## Al2SiTe in I-42d
r2SCAN results
volume: 26.4 Å³/atom

## BaAlGe5O2N7 in P1
r2SCAN results
volume: 13.9 Å³/atom

## Ag2BeSnTe4 in I-4
HSEsol results
volume: 29.2 Å³/atom

## AuInTe2 in I-42d
r²SCAN+rVV10 results
volume: 32.8 Å³/atom

## SrPd2Bi2 in P21/m
r2SCAN results
volume: 25.6 Å³/atom

## 1T-CrTe2
r²SCAN+rVV10 results
volume: 26.0 Å³/atom

## CuInMo2O8 in C2/c
r2SCAN results
volume: 11.4 Å³/atom
experiment: volume 11.46 Å³/atom (diffraction)

## HfCuSiAs in P4/nmm
r2SCAN results
volume: 15.9 Å³/atom

## TiO2 in P-31m
r²SCAN+U results
volume: 10.2 Å³/atom
experiment: TiO2 (P42/mnm): volume 10.39 Å³/atom (diffraction)

## Sb2TeBr in R-3m
r²SCAN+rVV10 results
volume: 33.2 Å³/atom

## K2SnAs2Se6 in P-3
r²SCAN+rVV10 results
volume: 28.7 Å³/atom

## Sb2TeSe2 in R-3m
r²SCAN+rVV10 results
volume: 29.1 Å³/atom
experiment: Sb2TeSe2 (R3m): volume 28.79 Å³/atom (diffraction)

## ZrNb2O6 in P42/mnm
r2SCAN results
volume: 12.2 Å³/atom

## B2 FeCo
PBEsol results
volume: 11.0 Å³/atom
experiment: volume 11.66 Å³/atom (diffraction)

## CeTe in Fm-3m
r2SCAN results
volume: 33.5 Å³/atom
experiment: volume 31.95 Å³/atom (diffraction)

## andalusite-type Al2GeO5
r2SCAN results
volume: 11.3 Å³/atom

## Zn3MnS4 in P3m1
HSEsol results
volume: 19.9 Å³/atom

## BaSr2(PO4)2 in R-3m
r²SCAN0 results
volume: 13.2 Å³/atom

## CsBeScSe3 in Cmcm
r2SCAN results
volume: 26.9 Å³/atom

## Ca7Zr(BO3)6 in R-3
r2SCAN results
volume: 12.3 Å³/atom

## Ti3Mn2Ag in P4/mmm
revTPSS results
volume: 14.2 Å³/atom

## ordered ScSe0.5S0.5 in R3m
r2SCAN results
volume: 19.0 Å³/atom

## V4Mn3Os in Pmmm
r2SCAN results
volume: 13.5 Å³/atom

## Cr3Ir7 in Amm2
r2SCAN results
volume: 13.7 Å³/atom

## Tutton's salt Cs2Mg(SO4)2·6H2O
r²SCAN+U+rVV10 results
volume: 11.3 Å³/atom
experiment: volume 11.77 Å³/atom (293 K, diffraction)

## Co8Pt3 in C2/m
r2SCAN results
volume: 12.2 Å³/atom

## TiAsTe in Immm
r2SCAN results
volume: 20.3 Å³/atom
experiment: volume 20.00 Å³/atom (153 K, diffraction)

## AgCuZnGeTe4 in I-4
r²SCAN+rVV10 results
volume: 28.4 Å³/atom

## Mg2Cd2TeSe3 in C2
r2SCAN results
volume: 29.1 Å³/atom

## perovskite NaSbO3 in Pnma
r2SCAN results
volume: 11.3 Å³/atom
experiment: volume 11.21 Å³/atom (diffraction)

## CaPb2Sb2 in R-3m
r2SCAN results
volume: 33.7 Å³/atom

## FeSbTe in P21/c, no spin
r2SCAN results
volume: 20.4 Å³/atom